First-principles data

HSE06@PBE gives a sheet of MgSn3O4 (Pmm2) (2 layers) a calculated energy band gap of 1.68 eV.
rSCAN gives a sheet of tetradymite-type Sb2SeTe2 (R-3m) (3 layers) a calculated energy band gap of 0.35 eV. In the lab, bulk Sb2SeTe2 (R-3m) shows a band gap of 0.34 eV (296 K, optical transmission).
HSE06@PBE gives the (10-11) face of trigonal Zn2CaAs2 (P-3m1) (6.4 Å thick layer) a calculated energy band gap of 1.63 eV.
WC predicts that the (001) face of body-centered cubic K (15.6 Å thick layer) has a calculated energy band gap of 0.00 eV. Experimentally, bulk K (bcc, Im-3m) has a band gap of 0 eV (a metal, no gap).
HSE06@PBE predicts that the (010) face of monoclinic Cd3MgS4 (P21/m) (7.6 Å thick layer) has a calculated energy band gap of 1.45 eV.
DFT-LDA gives the (11-20) face of trigonal GeSiCSn (P3m1) (3.7 Å thick layer) a calculated energy band gap of 0.73 eV.
hybrid DFT (HSE06) gives the (001) face of monoclinic GeSi2N4 (P21/m) (13.6 Å thick layer) a calculated energy band gap of 2.64 eV.
PBE+D3(BJ) predicts that β-GaS (P63/mmc) has a calculated energy band gap of 1.56 eV. Measurements on GaS (P63/mmc) find a band gap of 2.53 eV (beta polytype, hexagonal, 300 K, photomodulated reflectance).
hybrid DFT (HSE06) predicts that the (11-20) surface of Al2NP (R3m) (6.9 Å film) has a calculated energy band gap of 2.20 eV.
BLYP predicts that cubic CrV3 (Fm-3m) has a calculated energy band gap of 0.00 eV.
HSE06@PBE gives the (010) face of orthorhombic SnS (Pnma) (4.0 Å thick layer) a calculated energy band gap of 1.82 eV. Measurements on bulk SnS (orthorhombic (GeS-type, Pnma)) find a band gap of 1.16 eV (single crystal, 20 K, x-polarised optical absorption).
PBE0@PBE predicts that the (010) surface of In2AlGaP4 (Cm) (6.1 Å film) has a calculated energy band gap of 1.95 eV. Experiment gives bulk Al0.25Ga0.25In0.5P (alloy, F-43m) a band gap of 2.25 eV (disordered alloy, at direct-indirect crossover composition).
HSE06@PBE predicts that monoclinic Cd4BeSe2Te3 (Cm) has a calculated energy band gap of 1.32 eV.
DFT (PBE) gives a (111) surface slab of TiH2 (≈10 Å thick, H → Br substitution at the outermost H sites) a calculated energy band gap of 0.00 eV.
HSE06@PBE predicts that monoclinic Ga2AlLi3S3Se3 (Cm) has a calculated energy band gap of 1.55 eV.
WC gives cubic CoFe7 (Im-3m) a calculated energy band gap of 0.00 eV.
HSE06@PBE predicts that the (100) face of tetragonal ZrO2 (9.0 Å thick layer) has a calculated energy band gap of 4.88 eV. Measurements on bulk ZrO2 (tetragonal, P42/nmc) find a band gap of 5.8 eV.
DFT (r2SCAN) predicts that the (001) surface of beta-Ga2O3 (C2/m) (5.6 Å film) has a calculated energy band gap of 2.19 eV. In experiments on bulk Ga2O3 (β, C2/m), the optical gap is 4.7 eV (single crystal, (001) face, UV transmission).
DFT (PBE) gives Al4PAs3 (Cm) a calculated energy band gap of 1.46 eV.
PBE+D3(BJ) gives the (110) face of zincblende BP (9.6 Å thick layer) a calculated energy band gap of 0.54 eV. As measured, bulk BP (F-43m) has a band gap of 2.0 eV (300 K).
WC gives the (100) surface of PtAu5 (C2/m) (21.2 Å film) a calculated energy band gap of 0.00 eV.
DFT (r2SCAN) gives the (10-10) face of rhombohedral TaVC2 (R-3m) (3.6 Å thick layer) a calculated energy band gap of 0.00 eV.
HSE06@PBE predicts that a 2D slab of monoclinic InSe (C2/m) (layer number N = 1) has a calculated energy band gap of 2.34 eV. In the lab, InSe (rhombohedral gamma, R3m) shows a band gap of 1.34 eV (few layers, 12 nm, photoluminescence).
DFT (PBE) gives cubic ZnLi (Pm-3m) a calculated energy band gap of 0.00 eV.